DFT results

1. zero-dimensional perovskite Cs4PbBr6 (R-3c): r2SCAN+rVV10 (remark: without LO-TO splitting) highest-frequency Γ mode without LO–TO splitting 126 1/cm; vs experiment: Cs4PbBr6 (R-3c): highest zone-centre phonon = 126 cm⁻¹ (film, Raman spectroscopy)
2. trippkeite (copper(II) metaarsenite): PET-OMat, harmonic, on a structure that the potential relaxed and DFT didn't (remark: without LO-TO splitting) highest-frequency Γ mode without LO–TO splitting 744 1/cm; vs experiment: highest zone-centre phonon = 806.4 cm⁻¹ (tetragonal trippkeite (schafarzikite type), 295 K, Raman spectroscopy)
3. xenotime yttrium phosphate (I4₁/amd): PBEsol (remark: without LO-TO splitting) highest-frequency Γ mode without LO–TO splitting 1036 1/cm; vs experiment: highest zone-centre phonon = 1056 cm⁻¹ (295 K, micro-Raman)
4. zinc manganite (ZnMn₂O₄) (I4₁/amd): HSE06 (remark: without LO-TO splitting) highest-frequency Γ mode without LO–TO splitting 694 1/cm; vs experiment: highest zone-centre phonon = 679 cm⁻¹ (tetragonal spinel, ceramic, 300 K, micro-Raman scattering)
5. rock-salt potassium bromide: rev-vdW-DF2 (remark: without LO-TO splitting) highest-frequency Γ mode without LO–TO splitting 119 1/cm; vs experiment: KBr (Fm-3m): highest zone-centre phonon = 115 cm⁻¹ (film, far-infrared transmission)
6. pyrophanite (manganese titanate): MS2 (remark: without LO-TO splitting) highest-frequency Γ mode without LO–TO splitting 654 1/cm; vs experiment: highest zone-centre phonon = 684 cm⁻¹ (ilmenite, ceramic, 300 K, Raman spectroscopy)
7. altaite (lead telluride): AM05 (remark: without LO-TO splitting) highest-frequency Γ mode without LO–TO splitting 36 1/cm; vs experiment: highest zone-centre phonon = 31.7 cm⁻¹ (a transverse optical mode, at 300 K)
8. scheelite-type strontium tungstate: PBEsol, harmonic, on the crystal relaxed again in that (remark: without LO-TO splitting) highest-frequency Γ mode without LO–TO splitting 915 1/cm; vs experiment: highest zone-centre phonon = 921 cm⁻¹ (room-temperature Raman scattering)
9. CInTi₂ MAX phase: vdW-DF3-opt2 (remark: without LO-TO splitting) highest-frequency Γ mode without LO–TO splitting 638 1/cm
10. rock-salt rubidium bromide: PBE (remark: without LO-TO splitting) highest-frequency Γ mode without LO–TO splitting 76 1/cm; vs experiment: RbBr (Fm-3m): highest zone-centre phonon = 88 cm⁻¹ (film, far-infrared transmission)
11. alpha-gallium nitride: HSEsol (remark: without LO-TO splitting) highest-frequency Γ mode without LO–TO splitting 722 1/cm; vs experiment: highest zone-centre phonon = 692 cm⁻¹ (300 K, inelastic x-ray scattering)
12. wurtzite zinc oxide: RPBE (remark: without LO-TO splitting) highest-frequency Γ mode without LO–TO splitting 492 1/cm; vs experiment: highest zone-centre phonon = 551.7 cm⁻¹ (single crystal, 10 K, inelastic neutron scattering)
13. matlockite-type bismuth oxychloride: optB88-vdW (remark: without LO-TO splitting) highest-frequency Γ mode without LO–TO splitting 462 1/cm
14. neodymium gallate (NdGaO₃) (Pnma): revPBE+D3 (remark: without LO-TO splitting) highest-frequency Γ mode without LO–TO splitting 661 1/cm
15. zinc-blende indium antimonide: MS2 (remark: without LO-TO splitting) highest-frequency Γ mode without LO–TO splitting 172 1/cm; vs experiment: highest zone-centre phonon = 180 cm⁻¹ (zinc blende, Raman spectroscopy)
16. rock-salt lead selenide (Fm-3m): PBEsol (remark: without LO-TO splitting) highest-frequency Γ mode without LO–TO splitting 50 1/cm; vs experiment: zone-centre TO phonon = 44 cm⁻¹ (NaCl type, 77 K)
17. YAG (YAG) (Ia-3d): revPBE+D3 (remark: without LO-TO splitting) highest-frequency Γ mode without LO–TO splitting 852 1/cm; vs experiment: highest zone-centre phonon = 857 cm⁻¹ (garnet, powder, 300 K, Raman spectroscopy)
18. ilmenite-type nickel titanate: r2SCAN+D3 (remark: without LO-TO splitting) highest-frequency Γ mode without LO–TO splitting 701 1/cm; vs experiment: highest zone-centre phonon = 705 cm⁻¹ (powder, Raman spectroscopy)
19. monoclinic Ga2S3 (Cc): revPBE+D3 (remark: without LO-TO splitting) highest-frequency Γ mode without LO–TO splitting 396 1/cm; vs experiment: highest zone-centre phonon = 411 cm⁻¹ (powder, infrared spectroscopy)
20. AlCNb₂ MAX phase: PET-OMat, harmonic, on a structure that the potential relaxed and DFT didn't (remark: without LO-TO splitting) highest-frequency Γ mode without LO–TO splitting 628 1/cm
21. manganese(II,III) oxide (Mn₃O₄) (I4₁/amd): PBE+D3 (remark: D3 may have made this false; without LO-TO splitting) highest-frequency Γ mode without LO–TO splitting 594 1/cm; vs experiment: highest zone-centre phonon = 660 cm⁻¹ (tetragonal spinel, single crystal, 300 K, Raman scattering)
22. magnesium ferrite (MgFe₂O₄) (Imma): vdW-DF-cx (remark: without LO-TO splitting) highest-frequency Γ mode without LO–TO splitting 623 1/cm
23. chalcopyrite CuGaS2 (I-42d): r2SCAN0 (remark: without LO-TO splitting) highest-frequency Γ mode without LO–TO splitting 377 1/cm; vs experiment: highest zone-centre phonon = 372 cm⁻¹ (chalcopyrite, Raman spectroscopy)
24. Mg2Si (Fm-3m): PBE (remark: without LO-TO splitting) highest-frequency Γ mode without LO–TO splitting 272 1/cm; vs experiment: highest zone-centre phonon = 266.9 cm⁻¹ (300 K, infrared-active TO mode)
25. spinel ZnCr2S4 (Fd-3m): LAK (remark: without LO-TO splitting) highest-frequency Γ mode without LO–TO splitting 378 1/cm
26. copper nitride (Cu₃N) (Pm-3m): revTPSS (remark: without LO-TO splitting) highest-frequency Γ mode without LO–TO splitting 679 1/cm; vs experiment: Cu3N (cubic anti-ReO3, Pm-3m): highest zone-centre phonon = 629.1 cm⁻¹ (film, FTIR reflectivity and transmissivity)
27. elpasolite cesium sodium iron chloride: RPBE (remark: without LO-TO splitting) highest-frequency Γ mode without LO–TO splitting 248 1/cm; vs experiment: highest zone-centre phonon = 299.7 cm⁻¹ (single crystal, 110 K, polarised Raman scattering)
28. rock-salt silver fluoride: r2SCAN (remark: without LO-TO splitting) highest-frequency Γ mode without LO–TO splitting 192 1/cm; vs experiment: zone-centre TO phonon = 5.1 THz, or 170 cm⁻¹ (NaCl structure)
29. CsCl-type thallium bromide: r2SCAN+rVV10 (remark: without LO-TO splitting) highest-frequency Γ mode without LO–TO splitting 45 1/cm; vs experiment: zone-centre TO phonon = 43 cm⁻¹ (infrared reflectivity oscillator fit)
30. rutile manganese(II) fluoride (P4₂/mnm): r2SCAN+D4 (remark: without LO-TO splitting) highest-frequency Γ mode without LO–TO splitting 481 1/cm; vs experiment: highest zone-centre phonon = 476 cm⁻¹ (polarized Raman scattering at room temperature)
31. bismuth telluroiodide (BiTeI) (P3m1): r2SCAN+rVV10, harmonic (remark: without LO-TO splitting) highest-frequency Γ mode without LO–TO splitting 153 1/cm; vs experiment: highest zone-centre phonon = 150 cm⁻¹ (trigonal layered ambient-pressure phase, single crystal, polarised Raman spectroscopy)
32. chromium tribromide (CrBr₃) (R-3): LAK (remark: without LO-TO splitting) highest-frequency Γ mode without LO–TO splitting 295 1/cm; vs experiment: highest zone-centre phonon = 278 cm⁻¹ (rhombohedral BiI3 type, single crystal, Raman spectroscopy)